Calculated properties

Al2NP (space group P-4m2), on the lattice of Ga2NP; DFT-PBEsol; C44: 83.70 GPa; Poisson's ratio (Hill): 0.260; longitudinal acoustic velocity (polycrystalline average): 8.336 km s⁻¹; isotropic aggregate VS: 4.748 km s⁻¹; elastic Debye temperature θD: 631.9 K
PdCoNi2 (space group P-6m2); PET-OMat-S (machine-learned potential); C44: 53.38 GPa; Poisson's ratio (Hill): 0.330; longitudinal acoustic velocity (polycrystalline average): 5.423 km s⁻¹; isotropic aggregate VS: 2.730 km s⁻¹; elastic Debye temperature θD: 396.9 K
rhombohedral ScGa₃O₆ (space group R3), constrained to the Ga₃AlO₆ lattice; MACE-MPA-0 (machine-learned potential); C44: 91.48 GPa; Poisson's ratio (Hill): 0.347; longitudinal acoustic velocity (polycrystalline average): 8.049 km s⁻¹; isotropic aggregate VS: 3.895 km s⁻¹; elastic Debye temperature θD: 612.5 K
trigonal CrMo₂Ta₃N₆ (space group P3m1); MACE-MPA-0 (machine-learned potential); C44: 136.3 GPa
delafossite copper indium oxide (space group R3̄m); PET-OMat-S (machine-learned potential); C44: 25.08 GPa
rhombohedral Ga₃Al₄N₅As₂ (space group R3m); PET-OMat-S (machine-learned potential); C44: 21.94 GPa; Poisson's ratio (Hill): 0.222; longitudinal acoustic velocity (polycrystalline average): 5.081 km s⁻¹; isotropic aggregate VS: 3.038 km s⁻¹; elastic Debye temperature θD: 414.7 K
tetragonal Mn₃Cd₂O₅ (space group I4/mmm); MACE-MPA-0 (machine-learned potential); C44: 59.13 GPa
rhombohedral BiAsSeTe₂ (space group R3m); PET-MAD-S 1.6+D3(BJ) (machine-learned potential); C44: 19.27 GPa
rock-salt ZrN (space group Fm-3m); DFT-PBE; C44: 119.9 GPa; Poisson's ratio (Hill): 0.248; longitudinal acoustic velocity (polycrystalline average): 7.925 km s⁻¹; isotropic aggregate VS: 4.586 km s⁻¹; elastic Debye temperature θD: 659.4 K [measured: C44 138 GPa (295 K, neutron scattering), Poisson's ratio 0.25, Debye temperature 515 K (calorimetric)]
trigonal WVC (space group P3m1); SevenNet-l3i5 (machine-learned potential); C44: 100.6 GPa; Poisson's ratio (Hill): 0.345; longitudinal acoustic velocity (polycrystalline average): 5.757 km s⁻¹; isotropic aggregate VS: 2.798 km s⁻¹; elastic Debye temperature θD: 409.4 K
trigonal CuHgSTe (space group P3m1); MACE-MPA-0 (machine-learned potential); C44: 13.39 GPa; Poisson's ratio (Hill): 0.378; longitudinal acoustic velocity (polycrystalline average): 3.104 km s⁻¹; isotropic aggregate VS: 1.374 km s⁻¹; elastic Debye temperature θD: 154.7 K
rhombohedral VNb₄C₅ (space group R3̄m); PET-OMAD-S (machine-learned potential); C44: 182.6 GPa